{"compound": "LuCoBN", "space_group": "P4/nmm", "method": "DFT-HSE06", "average volume per atom [Å3/atom]": 10.6}
{"compound": "Bi2O2Se (bismuth oxyselenide)", "space_group": "Immm, #71", "method": "DFT-r2SCAN", "average volume per atom [Å3/atom]": 22.6, "experiment": "Bi2O2Se (I4/mmm): volume 18.49 Å³/atom (diffraction)"}
{"compound": "Ni2Pt2Al", "space_group": "C2/m, #12", "method": "DFT-PBEsol", "average volume per atom [Å3/atom]": 12.9}
{"compound": "SnSi3Ge2N8", "space_group": "Pm, #6", "method": "DFT-PBEsol", "average volume per atom [Å3/atom]": 12.0}
{"compound": "RbGaSbH", "space_group": "P3m1", "method": "r²SCAN+D3(BJ)", "average volume per atom [Å3/atom]": 25.7}
{"compound": "plattnerite (lead dioxide)", "system": "-2.4% biaxial strain in the (100) plane", "method": "DFT (LDA)", "average volume per atom [Å3/atom]": 13.6, "experiment": "unstrained PbO2 (P42/mnm): volume 13.87 Å³/atom (diffraction)"}
{"compound": "InGaB2P4", "space_group": "Amm2, #38", "method": "DFT-r2SCAN", "average volume per atom [Å3/atom]": 16.8}
{"compound": "half-Heusler ZrPdSn", "method": "DFT-r2SCAN", "average volume per atom [Å3/atom]": 21.4, "experiment": "volume 21.05 Å³/atom (diffraction)"}
{"compound": "CsRbLiRhBr6", "space_group": "P3m1, #156", "system": "+3% biaxial strain in the (11-20) plane", "method": "PET-OMAD-S (machine-learned potential)", "average volume per atom [Å3/atom]": 31.6}
{"compound": "MoCl6", "space_group": "P-31m", "system": "at 2 GPa", "method": "optB86b-vdW", "average volume per atom [Å3/atom]": 22.1}
{"compound": "TaZrMn4", "space_group": "F-43m, #216", "method": "DFT-r2SCAN", "remark": "doubtful", "average volume per atom [Å3/atom]": 14.2}
{"compound": "TiSTe", "space_group": "P-6m2, #187", "system": "at 6 GPa", "method": "r²SCAN+D3(BJ)", "average volume per atom [Å3/atom]": 20.3}
{"compound": "CsZnTlCl4", "space_group": "I4mm, #107", "method": "WC", "average volume per atom [Å3/atom]": 28.7}
{"compound": "ZrVBr6", "space_group": "P-31m, #162", "system": "at 1.5 GPa", "method": "rVV10", "average volume per atom [Å3/atom]": 27.8}
{"compound": "Mg2SSe", "space_group": "I-42d, #122", "method": "DFT-r2SCAN", "average volume per atom [Å3/atom]": 24.4}
{"compound": "NbPt3", "space_group": "Fmmm, #69", "method": "DFT-r2SCAN", "average volume per atom [Å3/atom]": 15.6, "experiment": "NbPt3 (P21/m): volume 15.35 Å³/atom (diffraction)"}